LiZnSiPN₄ (space group I-4, no. 82) / r2SCAN+rVV10 / energy relative to competing phases 0 meV atom⁻¹
PtTl (space group P6/mmm, no. 191) / r2SCAN / crystal density 15.17 g/cm³ / energy relative to competing phases 23 meV atom⁻¹ / atomisation energy per atom 4.05 eV/atom / density of states at the Fermi energy 0.27 per eV per atom
ilmenite-type CaSnO₃, carriers: electrons / a thermal average over PBEsol's bands (fitted to HSE06's) / electron conductivity effective mass (HSE06) 0.395 mₑ
CsLiTe (space group P4/nmm, no. 129) / HSE06 / computed energy gap 3.09 eV
SbOBr (space group Pnma, no. 62) / r2SCAN+D4 / enthalpy of formation -1.10 eV/atom
AgBrF (space group P4/mmm, no. 123) / r2SCAN, from the optical spectrum / plasma frequency of the conduction electrons 4.58 eV
LiIn(TeO₃)₂ (space group P3, no. 143) / r2SCAN / magnetic moment 0.00 μ_B/atom
MnAlSi (space group Fdd2, no. 43) / r2SCAN / crystal density 4.93 g/cm³ / energy relative to competing phases 61 meV atom⁻¹ / atomisation energy per atom 4.09 eV/atom
Mg₂Pt (space group I4/mcm, no. 140) / r2SCAN+rVV10 / cell volume per atom 18.5 Å3/atom
LaGaH (space group Cmcm, no. 63) / r2SCAN / cell volume per atom 19.3 Å3/atom
wurtz-kesterite Cu₂ZnSiSe₄ / r2SCAN+rVV10 / computed energy gap 1.25 eV [experiment: band gap 2.22 eV (wurtz-kesterite, direct)]
Rb₂LiTeI (space group P4/nmm, no. 129) / r2SCAN / enthalpy of formation -1.42 eV/atom
stannite Cu2HgGeTe4 (space group I-42m) / r2SCAN+rVV10 / cell volume per atom 28.2 Å3/atom
SnF₃ (space group Fm-3m, no. 225) / HSE06 / computed smallest direct gap 4.62 eV
DyNbN₂ (space group P6₃/mmc, no. 194) / PBEsol / PBEsol (∂P/∂T)_V at 300 K 3.96 MPa/K / magnitude of the PBEsol mean coefficient of linear thermal expansion αL at 300 K 5.3 10⁻⁶/K
RbBaP (space group F-43m, no. 216) / r2SCAN+rVV10, averaged at 300 K / average hole effective mass 1.64 mₑ
cubic SrZrO₃ (space group Pm-3m, no. 221) / r2SCAN / enthalpy of formation -3.55 eV/atom [experiment: SrZrO3 (Pnma): formation enthalpy -1767.3 kJ/mol (298 K)]
CsPb₇ (space group R-3m, no. 166) / r2SCAN / cell volume per atom 37.4 Å3/atom
MoMn₂B₄ (space group Immm, no. 71) / r2SCAN / cell volume per atom 8.5 Å3/atom
Ta2CuZn3 (space group R-3m) / r2SCAN / magnetic moment 0.00 μ_B/atom
SrCu (space group Cmcm, no. 63) / r2SCAN / magnetic moment 0.00 μ_B/atom
HfTa15O35 (space group Amm2), wavelength: 633, thickness: 10 / r2SCAN / variation of reflectance R with polarisation at 633 nm 32 points / average C_abs/V of a small sphere in water (λ = 400–700 nm) 9.1 μm² per μm³ / average C_abs/V of a small sphere in water (λ = 700–1350 nm) 30.2 μm² per μm³ / avg. imaginary dielectric constant from band-to-band transitions (800–2500 nm) 1.2
BaCa₂Bi₂ (space group P-3m1, no. 164) / HSE06 with spin-orbit coupling / HSE06 lowest direct band gap minus fundamental band gap, both including spin–orbit coupling 0.14 eV
CsTi₂Cu₂As₄ (space group C222, no. 21) / r2SCAN / spin polarization of the current (negative for minority spin) 0.0 % / min. plasma freq. over all directions 0.37 eV / highest Drude plasma frequency along any direction 1.74 eV / ρ0λ 50.3 10⁻¹⁶ Ω m² / best-axis ρλ product 34.5 10⁻¹⁶ Ω m² / ρλ along the worst axis 467.6 10⁻¹⁶ Ω m²
Cs₃GaWO₆ (space group P-1, no. 2) / r2SCAN / cell volume per atom 24.2 Å3/atom
AlRhSb2O8 (space group Imm2) / a learned potential, quasi-harmonic to first order, on a structure that the potential relaxed and DFT didn't / MLIP-predicted c-axis CTE at 300 K 3.0 10⁻⁶/K
BaEr2Si3O10 (space group P21/m) / r2SCAN / cell volume per atom 13.3 Å3/atom [experiment: volume 13.44 Å³/atom (diffraction)]
CdSb₇As (space group Cm, no. 8), spin polarisation off / r2SCAN+rVV10 / crystal density 6.78 g/cm³ / atomisation energy per atom 2.61 eV/atom / density of states at the Fermi energy 0.323 per eV per atom
RaB₂S₄ (space group I4, no. 79) / HSE06 / computed smallest direct gap 4.06 eV
Li₂SnSb₂ (space group I-42d, no. 122) / r2SCAN / enthalpy of formation -0.35 eV/atom
NaCa2 (space group P-3m1) / r2SCAN / crystal density 1.36 g/cm³ / energy relative to competing phases 82 meV atom⁻¹ / atomisation energy per atom 1.67 eV/atom / density of states at the Fermi energy 0.77 per eV per atom
M'-YTaO₄ / r2SCAN / cell volume per atom 12.3 Å3/atom [experiment: volume 12.22 Å³/atom (diffraction)]